First-principles data

DFT (PBEsol) gives SiGe on Ge (ε = −0.6%) a size of the barrier's strain of 1.56 %.
the Hubbard-I limit (on PBEsol, with multiplets scaled to measurement) predicts that Sm2Bi4O9 (samarium bismuth oxide) (P2_12_12) has a f ion's valence in the Hubbard-I limit of 3 and an energy to bring an electron from the filled bands into the f shell, in the Hubbard-I limit of 4.2 eV.
r2SCAN meta-GGA predicts that C: diamond with 4 H added, in charge state −1, structure 2710a4 has an energy from the start of -6.88 eV.
r²SCAN+rVV10 predicts that the (1 1 2) surface of cooperite (PtS) has a surface energy of 1.35 J/m².